{"formula": "Cu2ZnSiS4", "sg": "Pmn21", "case": "+1.5% biaxial strain in the (001) plane, other dimensions held", "xc": "DFT-r2SCAN", "strain energy per atom [meV per atom]": 4.885, "direction-averaged in-plane stress σip (positive for tension) [GPa]": 2.814}
{"formula": "Cu₂HgPt₈Zn", "sg": "I4/mmm", "xc": "DFT-PBEsol", "lowest optical-branch frequency at the BZ center (negative for an imaginary mode) [1/cm]": 49.26}
{"formula": "WNi4", "sg": "I4/mmm", "xc": "DFT-PBEsol", "V/N [Å^3/atom]": 11.5, "experiment": "WNi4 (I4/m): volume = 11.67 Å³/atom (diffraction)"}
{"formula": "AlGaS₃", "sg": "Cc", "xc": "DFT-PBEsol", "hole effective mass mh* harmonically averaged over directions [m_0]": 1.347, "G_Hill [GPa]": 24.47, "Hill-averaged Young's modulus [GPa]": 59.27, "maximum zone-centre vibrational frequency of the computational cell [1/cm]": 489.3, "energy of mixing ΔE_mix (reference states: Ga₂S₃ and Al₂S₃, both in space group Cc) [meV per atom]": 2.659, "VRH Poisson's ratio": 0.211}
{"formula": "AlC₂V₄Zn", "sg": "P6̄m2", "xc": "DFT-r2SCAN", "remark": "doubtful: the k-mesh, or the interpolation on it, may be too coarse", "electron-phonon coupling constant λ": 0.464}
{"formula": "BeAlB", "sg": "F-43m", "xc": "DFT-r2SCAN", "DOS within ~0.2 eV of EF [states/eV per atom]": 0.017}
{"formula": "Hf₂PtV₃", "sg": "R3̄m", "xc": "r2SCAN+D3(BJ)", "E_f [eV per atom]": -0.48}
{"formula": "AlC₃Cr₆Ga₂", "sg": "C2/m", "xc": "DFT-r2SCAN", "remark": "doubtful", "E_f [eV per atom]": -0.06}